First-principles data

Compound, Space group, System, Functional, Remark, Result, experiment
monoclinic ordered In₀.₂Ga₀.₄Al₀.₄Sb, Cm, "+2.4% (010) biaxial strain, out-of-plane dimension fixed", GGA-PBE, -, mean nearest-neighbour distance 2.751 Å; shortest Ga nearest-neighbour distance 2.735 Å; maximum first-shell Ga–neighbour separation r_max 2.769 Å, -
hcp Ir, P63/mmc, -1% biaxial strain in the (0001) plane, MEAM (force field), without LO-TO splitting, highest Γ-point phonon frequency 276 cm-1, -
hexagonal ordered NbW₀.₅Mo₀.₅S₄, P6̄m2, uniaxial [112̄0] strain of -0.5%, rev-vdW-DF2, -, energy relative to the unstrained structure 0.318 meV/atom; tension-positive uniaxial stress -0.917 GPa, -
cubic PdNi₃, Fm3̄m, at 4 gigapascals, GGA-PBE, without LO-TO splitting, highest Γ-point phonon frequency 237 cm-1, -
orthorhombic NiSi, Pmmn, -, rev-vdW-DF2, doubtful: it relaxed to a cell whose proportions differ from the given one's by over 8%, average volume per atom 11.7 Å³/atom, NiSi (Pnma): volume = 12.09 Å³/atom (diffraction)
TiSnO4, Pnc2, -2.4% uniaxial strain along [010], GGA-PBE, -, lowest optical phonon frequency at Γ (imaginary shown as negative) 145.2 cm-1; ε∞ (isotropic average) 5.565; orientationally averaged refractive index in the long-wavelength limit 2.359, -
orthorhombic ZrHf₂Dy, Pmm2, -, r2SCAN meta-GGA, -, average DOS within approximately ±0.2 eV of the Fermi level 1.076 states/eV per atom; average electron speed at the Fermi level 2.034 10⁵ m/s; spin polarization around the Fermi energy -37.18 %; highest spin magnetic moment among all atomic sites 4.792 μB, -
tetragonal ZrO₂, P4₂/nmc, +2.4% (001) biaxial strain, GGA-PBEsol, -, lowest optical phonon frequency at Γ (imaginary shown as negative) 43.48 cm-1, -
MoS₂, -, "2D form, biaxially strained in plane by +1.6%", AM05, without LO-TO splitting, highest Γ-point phonon frequency 472 cm-1, -
cubic ordered Cs₀.₅Rb₀.₅AlCl₃, F4̄3m, in the unit cell of CsRbTl₂Cl₆, r2SCAN meta-GGA, -, mean nearest-neighbour distance 2.775 Å; average Al-site bond length (6 nearest neighbors) 2.783 Å, -
rhombohedral ZrGeO₄, R3̄m, -, GGA-PBEsol, -, average volume per atom 10.0 Å³/atom, ZrGeO4 (I41/a): volume = 10.41 Å³/atom (diffraction)
cubic Al₃Cr, Pm3̄m, in the unit cell of CrIr₃, GGA-PBE, -, average DOS within approximately ±0.2 eV of the Fermi level 0.391 states/eV per atom; average electron speed at the Fermi level 5.448 10⁵ m/s; spin polarization around the Fermi energy -3.66 %; highest spin magnetic moment among all atomic sites 2.195 μB, -